Calculated properties

When HfSiC$_{2}$ (P3m1) is calculated with PBEsol, the conduction-band effective mass is 0.73 m_0.

We ran GLLB-SC on ScGe2SbSe5 (P3m1) (remark: doubtful) and found that its conduction-band effective mass is 0.59 m_0.

We ran PBEsol on Hf2Zr4Ni3Pt3Ge6 (P-4m2) (+2.25% shear strain between [100] and [001]) and found that its conduction-band effective mass is 0.60 m_0.

When a free-standing 2D crystal of CdInAlSe$_{4}$ is calculated with TPSS, the conduction-band effective mass is 0.16 m_0.

When tin(II) selenide (Cmcm) is calculated with vdW-DF-C09, the conduction-band effective mass is 0.18 m_0.

When YScAl2O6 (P-3m1) (+0.5% biaxial strain in the (10-10) plane) is calculated with PBE, the conduction-band effective mass is 0.42 m_0.

When GaAlO$_{3}$ (Cm) (+1.5% uniaxial strain along [001]) is calculated with PBEsol, the conduction-band effective mass is 0.31 m_0.

We ran PBE on caesium niobate (R3m) and found that its conduction-band effective mass is 1.66 m_0.

When tetragonal CsTlI2 (P4/mmm) is calculated with PBE (remark: doubtful), the conduction-band effective mass is 0.30 m_0.

We ran PBEsol on Cs$_{2}$Au$_{2}$Br$_{5}$I (Fmm2) and found that its conduction-band effective mass is 0.22 m_0.

We ran rev-vdW-DF2 on B6N5As (R32) (at 1.5 GPa) and found that its conduction-band effective mass is 0.69 m_0.

When InGaP2 (P3m1) is calculated with PBEsol, the conduction-band effective mass is 0.09 m_0. Experiment gives InGaP2 (alloy, F-43m) an electron mass of 0.092 m_e (film, optically detected cyclotron resonance).

We ran r2SCAN on Ba$_{3}$Ti$_{2}$ZrO$_{9}$ (Cmmm) and found that its conduction-band effective mass is 0.69 m_0.

We ran PBEsol on a free-standing 2D crystal of W$_{2}$SSe$_{3}$ (remark: doubtful) and found that its conduction-band effective mass is 0.44 m_0.

We ran r2SCAN on HfZrGeSiO$_{8}$ (P-1) and found that its conduction-band effective mass is 0.45 m_0.

When HfTi$_{3}$O$_{8}$ (C2/m) (-1.6% uniaxial strain along [001]) is calculated with GFN1-xTB (tight binding) (remark: doubtful), the conduction-band effective mass is 1.30 m_0.

When demicheleite-(I) (bismuth sulfide iodide) (-3% uniaxial strain along [100]) is calculated with rev-vdW-DF2, the conduction-band effective mass is 0.33 m_0.

We ran LDA on 4H-SiC (P63mc) (+2% biaxial strain in the (11-20) plane) and found that its conduction-band effective mass is 0.36 m_0. In experiments on unstrained SiC (4H, P63mc), the electron mass is 0.4 m_e (per valley with 3 valleys, used for Richardson constant on (0001)).

When Li6O2ClBr (P4/mmm) (+2% biaxial strain in the (001) plane) is calculated with LDA, the conduction-band effective mass is 0.41 m_0.

When rock-salt magnesium sulphide (Fm-3m) (+1.8% shear strain between [001] and [110]) is calculated with r2SCAN (remark: doubtful), the conduction-band effective mass is 0.35 m_0.

When Ca$_{2}$WMoO$_{8}$ (C2) (-3.6% uniaxial strain along [010], other dimensions held) is calculated with PBE (remark: doubtful), the conduction-band effective mass is 5.09 m_0.

We ran PBEsol+U on a sheet of PbMnCl2I2 (+4.8% biaxial strain in its plane) and found that its conduction-band effective mass is 0.42 m_0.

We ran PBE on NaInS$_{2}$ (I-42d) and found that its conduction-band effective mass is 0.28 m_0.

When WMoS$_{2}$Se$_{2}$ (P-6m2) is calculated with LDA, the conduction-band effective mass is 0.49 m_0.